With DFT (PBEsol), we obtain for SnTeO$_{4}$ in Cmmm, no. 65 (P = 5 GPa) a volume of 13.0 Å³/atom.

With DFT-LDA, we obtain for Ta3VO10 in Pm (at 3 GPa) a lattice constant a of 6.472 Å, a lattice constant b of 3.692 Å, a lattice constant c of 7.507 Å, a density of 7.104 g/cm³, a mean distance to the nearest neighbour of 1.859 Å and a shortest distance from V to its first shell of neighbours of 1.668 Å.

Calculations on In$_{2}$GaAl$_{3}$P$_{6}$ in P$\bar{4}$m2, no. 115 (biaxial ε$_{∥}$ = -2%, (110) plane) with DFT (PBE) yield a calculated band gap of 1.42 eV.

Calculations on HgBa$_{2}$Ca$_{2}$Cu$_{3}$O$_{8}$ in P4/mmm, no. 123 (biaxial ε$_{∥}$ = -1.5%, (100) plane) with DFT (PBEsol) yield a density of states within about 0.4 eV of the Fermi level of 0.167 states/eV per atom, an energy relative to the unstrained cell of 3.886 meV/atom and a mean in-plane stress, positive in tension of -2.648 GPa.

With MACE-MPA-0 (machine-learned potential), we obtain for W$_{2}$MoO$_{9}$ in P$\bar{3}$m1, no. 164 (remark: without LO-TO splitting) a highest zone-center phonon of 998 cm-1.

With DFT (PBEsol), we obtain for a sheet of IrBr3 (remark: without LO-TO splitting) a highest zone-center phonon of 231 cm-1.

With DFT (PBEsol), we obtain for a sheet of CaZnBr4 a mean in-plane Young's modulus of the sheet of 26.82 N/m.

Calculations on Co2Pd2Ni in R3m with PET-OMat-S (machine-learned potential) yield an elastic constant C44 of 61.38 GPa, a Poisson's ratio (Hill average) of 0.320, a longitudinal speed of sound in a polycrystal of 5.303 km/s, a transverse speed of sound in a polycrystal of 2.727 km/s and an elastic Debye temperature of 388.5 K.

With HSE06 hybrid DFT, we obtain for YScSi2O7 in C2/m (C2 order with 67% unlike pairs) (remark: doubtful: it includes the strain energy of another functional's geometry) an energy relative to the C2 order with 100% unlike pairs of 0.420 meV/atom.

With rigid-ion Morse (force field), we obtain for Ba$_{2}$SnZrO$_{6}$ in P4/mmm, no. 123 a bulk modulus of 167 GPa.

Calculations on Hf$_{2}$CN in P4/mmm, no. 123 (biaxial ε$_{∥}$ = +2%, (100) plane) with WC yield a calculated band gap of 0.00 eV.

With DFT (PBEsol), we obtain for Ba$_{2}$TiSnO$_{6}$ in P4/mmm, no. 123 (biaxial ε$_{∥}$ = +3%, (001) plane) a lattice constant a of 4.189 Å, a lattice constant c of 7.953 Å, a density of 6.391 g/cm³, a mean distance to the nearest neighbour of 2.187 Å, a shortest distance from Ti to its first shell of neighbours of 1.913 Å and a longest distance from Ti to its first shell of neighbours of 2.095 Å.

With HSE06 hybrid DFT, we obtain for cubic K2SnBr6 in Fm-3m a calculated band gap of 2.28 eV.

Calculations on a free-standing 2D crystal of ordered WTe$_{1.5}$S$_{0.5}$ with DFT (PBEsol) yield a mean distance to the nearest neighbour of 2.555 Å, a height between the outermost atoms of 3.761 Å, a lattice constant a of 3.406 Å, a lattice constant b of 5.878 Å and a mean distance from the W site to its 6 nearest neighbours of 2.637 Å.

Calculations on GeSiO4 in P21 (-1.5% biaxial strain in the (001) plane, other dimensions held) with DFT (PBEsol) (remark: without LO-TO splitting) yield a highest zone-center phonon of 1129 cm-1.

Calculations on hcp ruthenium in P6$_{3}$/mmc, no. 194 (+2.25% biaxial (0001) strain at constant perpendicular cell length) with EAM (force field) (remark: without LO-TO splitting) yield a highest zone-center phonon of 337 cm-1.

Calculations on h-boron nitride in P6$_{3}$/mmc, no. 194 with GFN1-xTB (tight binding) yield a volume of 9.2 Å³/atom. In experiments on it, the volume is 9.04 Å³/atom (diffraction).

With HSE06+D3(BJ), we obtain for paraelectric lithium tantalate a calculated smallest direct gap of 4.874 eV. In the lab, LiTaO3 (R3c) shows a smallest direct gap of 4.9 eV (298 K).

With DFT (PBEsol), we obtain for L12 Fe$_{3}$Ni (biaxial ε$_{∥}$ = -3.6%, (111) plane) (remark: doubtful) a mean Fermi velocity of 2.428 10⁵ m/s and an energy relative to the unstrained cell of 42.29 meV/atom.

With DFT (PBE), we obtain for V4Al2CO in P-3m1 a volume of 11.8 Å³/atom.

With DFT (PBE), we obtain for Sr$_{2}$TiPbO$_{6}$ in Amm2, no. 38 a static dielectric constant of 48.3.

Calculations on wurtzite ZnSe in P63mc (+1% biaxial strain in the (0001) plane) with PBE+rVV10L yield a calculated band gap of 1.34 eV. Experiment gives unstrained ZnSe (wurtzite, P63mc) a band gap of 2.8 eV (300 K, direct).

With PET-OMAD-S (machine-learned potential), we obtain for ordered Al$_{0.75}$Ga$_{0.25}$Sb$_{0.5}$As$_{0.5}$ in Cmm2, no. 35 (biaxial ε$_{∥}$ = +3.6%, (001) plane) an energy relative to the unstrained cell of 16.66 meV/atom and a mean in-plane stress, positive in tension of 2.729 GPa.

Calculations on CdHg2S3 in Cm (-2% biaxial strain in the (100) plane) with DFT (PBEsol) yield an energy relative to the unstrained cell of 6.169 meV/atom and a mean in-plane stress, positive in tension of -1.878 GPa.

Calculations on yttrium tantalate in I$\bar{4}$m2, no. 119 with DFT-LDA yield a density of 6.457 g/cm³, a mean distance to the nearest neighbour of 2.000 Å, a lattice constant a of 3.965 Å, a lattice constant c of 10.92 Å and a mean distance from the Y site to its 6 nearest neighbours of 2.234 Å. As measured, YTaO4 (phase not stated) has a density of 7.5 g/cm³ (Nb-activated phosphor).

With HSE06 hybrid DFT, we obtain for MnSnSe$_{3}$ in R3, no. 146 (ferromagnetic) a calculated band gap of 0.00 eV.

With DFT (PBEsol), we obtain for In4AlN2As3 in C2 a density of 5.898 g/cm³, a mean distance to the nearest neighbour of 2.215 Å, a lattice constant a of 11.85 Å, a lattice constant b of 5.615 Å, a lattice constant c of 8.585 Å and a β of the conventional cell of 133.2 °.

With PET-OMAD-S (machine-learned potential), we obtain for ordered Sn$_{0.5}$Si$_{1.5}$GeC in Pm, no. 6 (remark: without LO-TO splitting) a highest zone-center phonon of 865 cm-1.

With DFT (PBE), we obtain for LaFeNi4 in P-6m2 (+2.4% biaxial strain in the (11-20) plane) a density of states within about 0.2 eV of the Fermi level of 0.991 states/eV per atom, a spin polarisation near the Fermi level of -60.66 % and a largest spin moment on one atom of 2.577 μB. Experiment gives unstrained LaFeNi4 (alloy, P6/mmm) an ordered moment of 2.11 μB (for Fe, 20 K, neutron powder diffraction).

Calculations on SbIn in C2/m, no. 12 with DFT (PBEsol) yield a volume of 26.1 Å³/atom. When SbIn (F-43m) is measured, the volume is 33.98 Å³/atom (diffraction).

Calculations on calcium sulfate in F$\bar{4}$3m, no. 216 (+2% [111] uniaxial strain, lateral dimensions fixed) with r2SCAN meta-GGA yield a calculated smallest direct gap of 5.661 eV.

Calculations on titanium dioxide(B) in C2/m, no. 12 (+1.2% [001] uniaxial strain) with GFN1-xTB (tight binding) yield a volume of 10.6 Å³/atom. In experiments on unstrained TiO2 (P42/mnm), the volume is 10.41 Å³/atom (diffraction).